First-principles data

Formula  Symmetry  Case  Theory  Calculated bandgap [eV]  expt.
HfO4Ti  #4  (001) face, slab thickness = 5.0 Å  PBE  2.66  HfO4Ti (orthorhombic, Pbcn): optical gap 3.42 eV (nanostructure, nanocrystalline sputtered film, allowed indirect transition, optical transmission)
AlGaO3  #148  (0001) face, slab thickness = 4.5 Å  PBE  2.72  AlGaO3 (alloy, R-3c): band gap 6.45 eV (film, XPS energy-loss onset)
CdZn3Se3Te  Pmm2  -  GLLB-SC  1.41  -
C14 Al2Hf  -  (10-10) face, slab thickness = 4.5 Å  PBEsol  0.00  -
AsGa  -  (110) face, slab thickness = 18.3 Å  HSE06@PBE  1.20  bulk AsGa (sphalerite, F-43m): band gap 1.42 eV (298 K)
AlAs  -  (110) film, about 14 Å thick  PBEsol  0.74  -
Sb4Se3Te3  Cm  sheet, 3 layers  LDA  0.15  bulk Sb2Se1.5Te1.5 (alloy): optical gap 0.09 eV (optical properties)
chalcopyrite CuSe2Tl  -  (110) face, slab thickness = 8.3 Å  HSE06  0.73  -